DFT results

formula, space group, case, method, remark, calculated band gap [eV], lab value
PtCu, Pmc21, -, r2SCAN+SOC, -, 0.0, -
tetragonal LaVO₄, "I4₁/a, No. 88", "(001) facet, 14.8 Å thick layer", HSE, -, 4.6, "bulk LaVO4 (monoclinic monazite, P21/c): band gap = 3.4 eV (powder, 300 K, diffuse reflectance)"
TaNiGa, -, "thin (110)-oriented layer, approximately 12 Å thick", HISS+SOC, -, 0.0, -
orthorhombic Y₃Rh, "Pnma, No. 62", "(100) facet, 7.1 Å thick layer", GGA-PBEsol, -, 0.0, "bulk Y3Rh (Pnma): band gap = 0 eV (a metal, no gap)"
tetragonal Fe₄Pt₄Ni, "I4/mmm, No. 139", -, OFR2, -, 0.0, -
cubic CmAs, "Fm-3m, No. 225", "(001) facet, 14.5 Å thick layer", HSE, -, 0.0, -
TeSe2, C2, "sheet, 5 layers", SCAN+rVV10, -, 1.0, -
trigonal Li₂ThBr₆, "P-31m, No. 162", "isolated sheet, 2L", HSE06+D3(BJ), -, 5.5, -
tetragonal MnAu₄Ag, "P4/mmm, No. 123", -, HSEsol, not the ground state, 0.0, -
monoclinic Mo₂Ru₃Ni, "Cm, No. 8", -, GGA-PBEsol, -, 0.0, -
rhombohedral Cs₃Rb₂CuSb₂, "R-3m, No. 166", "(10-10) facet, 9.0 Å thick layer", HISS, doubtful: the gap is so narrow that the bands may be crossed or inverted, 0.1, -
tetragonal CsAuBr₃ perovskite, -, "(100) facet, 3.8 Å thick layer", HSE06@PBE, -, 1.6, bulk CsAuBr3 (I4/mmm): band gap = 1.6 eV (optical measurement)
tetragonal CaAl₂Te₄, "I422, No. 97", "(100) facet, 4.0 Å thick layer", HSE, -, 2.8, -
cubic PdZn₃, "Pm-3m, No. 221", "(111) facet, 4.4 Å thick layer", LDA, -, 0.0, -
trigonal Hf₂N, "P-3m1, No. 164", "(10-10) facet, 11.1 Å thick layer", HSE, -, 0.0, -
monoclinic Sc₂Ag₂SnS₆, "C2/m, No. 12", -, r2SCAN+rVV10, -, 0.8, -